DFT results

GGA-PBEsol run on Hf2Ti3O10 [C2/m] finished: mean electron mass = 1.16 electron masses
PBEsol+D3(BJ) run on alpha-Ge3N4, ε_biax = +1% in the (0001) plane finished: mean electronic relative permittivity = 5.020
r2SCAN meta-GGA run on Ti2SiGeO8 [No. 44], (001)-plane biaxial strain: -3%, cell clamped out of plane finished: calculated band gap = 2.03 eV
GGA-PBEsol run on Al-Ag compound AlAg [No. 65] finished: density = 6.778 g/cm³, mean distance to the nearest neighbour = 2.699 Å, lattice constant a = 2.882 Å, lattice constant b = 5.024 Å, lattice constant c = 4.564 Å, mean distance from the Al site to its 10 nearest neighbours = 2.814 Å
MACE-MPA-0 (machine-learned potential) run on TiSiO4 [No. 5] (remark: without LO-TO splitting) finished: top optical phonon = 1099 cm⁻¹
PET-OMat-S (machine-learned potential) run on In2Al5As5Sb2 [No. 160], ε_biax = +1% in the (0001) plane finished: volume = 27.4 Å³ per atom
HSE06@PBE run on ordered WSe1.5S0.5 [No. 8], ε_biax = +3% in the (100) plane finished: calculated band gap = 1.11 eV
GGA-PBEsol run on Ge2SbInTe5 [P3m1], +2.4% biaxial strain in the (0001) plane finished: calculated band gap = 0.00 eV
GGA-PBEsol run on ZrSiO4 [No. 187] finished: volume = 23.4 Å³ per atom [experimental value: ZrSiO4 (I41/amd): volume = 10.86 Å³/atom (diffraction)]
vdW-DF2 run on zinc tin oxide (ZnSnO3) [No. 29] finished: mean electron mass = 0.15 electron masses
r2SCAN+D3(BJ) run on cubic perovskite LaAlO3, [110] axis strained uniaxially by +1.5% finished: mean electron mass = 0.54 electron masses
PET-OMat-S (machine-learned potential) run on Pt-Ag-Zn compound Pt2AgZn [No. 123] finished: lowest optical phonon at the zone centre (negative if imaginary) = 67.78 cm⁻¹